Computed values

ordered Sn0.2Ge0.8 (space group Imma, #74), (100)-plane biaxial strain: +2.4% / GFN1-xTB (tight binding) / energy relative to the unstrained structure 8.620 meV/atom / avg. in-plane stress (+ = tension) 2.102 GPa
La2GaAl2Ge (space group P-6m2, #187) / rev-vdW-DF2 / incompressibility 69 GPa
ErAl2 (space group P6/mmm) / PBEsol / magnetic moment per atom 0.82 μB/atom; vs measured: ErAl2 (Fd-3m): saturation moment per atom = 2.567 μB (single crystal, 2 K, SQUID magnetometry at 7 T along the easy axis [111])
NbW2Mo9 (space group Immm), -1.5% biaxial strain in the (010) plane / HSE06 / calculated VBM–CBM gap 0.00 eV
NaYO2 (space group P63/mmc), +1% uniaxial strain along [11-20] / r2SCAN / static dielectric constant κ 14.3
CaScCu2Pb2 (space group P-3m1) / SevenNet-0 (machine-learned potential) (remark: without LO-TO splitting) / highest-frequency Γ mode without LO–TO splitting 169 cm⁻¹
YZrZn2 (space group P4/mmm, #123) / HSE06 / ΔEf -0.31 eV atom⁻¹
ZrS2Br2 (space group C2/m, #12) / rVV10 / hole conductivity effective mass (directional harmonic mean) 2.140 m0 / Hill-averaged shear modulus GH 11.82 GPa / Hill Young's modulus EH 30.38 GPa / Poisson's ratio νH in the Hill approximation 0.285
YIn2Al (space group P4/mmm, #123) / HSE06 / incompressibility 64 GPa
CaAl2P2 (space group R-3m, #166) / LDA (remark: doubtful: the gap is so narrow that the bands may be crossed or inverted) / calculated VBM–CBM gap 0.05 eV
BSi2P (space group I-42d, #122), under 6 GPa pressure / r2SCAN / lowest zone-center optical phonon frequency (negative if imaginary) 212.1 cm⁻¹
Na2SrSbH (space group P4/mmm, #123) / r2SCAN / density 3.565 g/cm³ / nearest-neighbor distance averaged over all atoms 2.637 angstrom / cell parameter a 4.798 angstrom / lattice parameter c 5.186 angstrom / mean distance between the strontium site and the 2 closest atoms 2.593 angstrom
Sb2Se2Te (space group R-3m), +1.5% shear strain between [11-20] and [0001] / HSE06+D3 / lowest zone-center optical phonon frequency (negative if imaginary) 44.96 cm⁻¹
CoPdAs (space group F-43m, #216) / SOGGA / volume per atom 14.4 Å3/atom
CeAg2In (space group Fm-3m) / r2SCAN / electronic density of states near the Fermi level (within about 0.2 eV) 0.546 states/eV per atom / average vF 4.191 10⁵ m/s / electron spin polarization in an energy window around EF 31.16 % / largest on-site spin moment 0.967 μB; vs measured: ordered moment = 0.97 μB (L21 type (Heusler), for Ce, 2.2 K, neutron diffraction)
WMo2 (space group Fmmm, #69) / PBEsol+DMFT / largest long-lived d-shell local moment in the paramagnetic state 0.052 μB / max. instantaneous d moment 1.733 μB / effective mass enhancement 1.067